DFT (PBEsol) gives VPd3Ni2SiGe2 (Pm) (biaxially strained by +1.2% in the (001) plane) a V/N of 13.6 Å3/atom.
DFT (PBEsol) predicts that In3GaPAs3 (Pmm2) (biaxially strained by -1% in the (001) plane) has a computed energy gap of 0.00 eV.
DFT (PBE) gives PdIn (Pm-3m) (+2% biaxial strain in the (001) plane) a computed energy gap of 0.00 eV. Experiment gives unstrained PdIn (B2, Pm-3m) a band gap of 0 eV (a metal, no gap).
DFT-LDA predicts that Co2FeAl (Fm-3m) has a magnetic moment of 1.21 μ_B/atom. Experiment gives it a saturation moment per atom of 1.35 μB (polycrystal, 4.2 K, SQUID magnetometry).
MACE-MPA-0 (machine-learned potential) gives InYAl4N6 (Cm) (remark: without LO-TO splitting) a highest-frequency Γ mode without LO–TO splitting of 747 cm⁻¹.
r2SCAN meta-GGA predicts that a sheet of SnVS4 has a workfunction of 6.40 eV.
PET-MAD-S 1.6 (machine-learned potential) gives HgIn2Se4 (mercury indium selenide) (I-4) (biaxially strained by -1.5% in the (001) plane) a lowest zone-center optical phonon frequency (negative if imaginary) of 41.17 cm⁻¹.
DFT (PBEsol) predicts that TiNiSi2 (P4/mmm) (under biaxial strain of +3% in the (001) plane, other dimensions fixed) has a lowest zone-center optical phonon frequency (negative if imaginary) of 59.78 cm⁻¹.
DFT-LDA predicts that PbGeSSe (Pmc2_1) has a m_e* of 0.22 m₀.
DFT-LDA gives YCd (Pm-3m) (remark: without LO-TO splitting) a highest-frequency Γ mode without LO–TO splitting of 132 cm⁻¹.
HSE06@PBE gives Ge3Si3N8 (Cc) (biaxially strained by -1.5% in the (100) plane) a computed smallest valence-to-conduction band gap at the same k-point of 5.080 eV.
rev-vdW-DF2 predicts that NiBrI (R3m) has a V/N of 25.4 Å3/atom.